Benchmark for VAu4 (I4/m)

### Lattice constant a
| source | value | notes |
|---|---|---|
| PBEsol | 6.399 Å | calculated |
| PBE | 6.517 Å | calculated |
| expt. | 6.4 Å | Ni4Mo type |

### Net moment
| source | value | notes |
|---|---|---|
| rSCAN | 0.453 μB/atom | calculated |
| PBEsol | 0.364 μB/atom | calculated |
| PBE | 0 μB/atom | calculated |
| r2SCAN | 0 μB/atom | calculated |
| LDA | 0.349 μB/atom | calculated |
| expt. | 0.184 μB | saturation moment per atom, Ni4Mo type |
| expt. | 0.2013 μB | saturation moment per atom, pulsed-field magnetization |
| expt. | 0.2 μB | saturation moment per atom, 0 K, approximate value, ordered alloy |

### Lattice constant c
| source | value | notes |
|---|---|---|
| PBEsol | 3.977 Å | calculated |
| PBE | 4.044 Å | calculated |
| expt. | 3.98 Å | Ni4Mo type, ordered, body-centred tetragonal cell |